| Formula | Symmetry | Functional | Electronic permittivity by r2SCAN | experiment |
|---|---|---|---|---|
| Mo3S7Cl4 | P21/c | r2SCAN meta-GGA | 4.97 | - |
| rutile GeO2 | P42/mnm | r2SCAN meta-GGA | 4.01 | electronic permittivity 4.1 (in the basal plane) |
| monoclinic CsSbSe2 | P2_1/c | r2SCAN meta-GGA | 6.24 | - |
| monoclinic Cu2ZnGeTe2S2 | C2 | r2SCAN meta-GGA | 11.56 | - |
| monoclinic Ba2MoO3F4 | Cc | r2SCAN meta-GGA | 3.10 | - |
| monoclinic MgGa2Te2Se2 | C2 | r2SCAN meta-GGA | 6.87 | - |
| orthorhombic Na2MgSi2O6 | Fdd2 | r2SCAN meta-GGA | 2.34 | - |
| orthorhombic CsCuS4 | P2_12_12_1 | r2SCAN meta-GGA | 5.04 | - |
| tetragonal Ag2BeSiTe4 | I-4 | r2SCAN meta-GGA | 9.07 | - |
| tetragonal ThOS | P4/nmm | r2SCAN meta-GGA | 6.69 | - |
| cubic ordered Cd0.25Zn0.75Se | P-43m | r2SCAN meta-GGA | 6.44 | - |
| monoclinic MgTeO4 | P2/c | r2SCAN meta-GGA | 3.53 | - |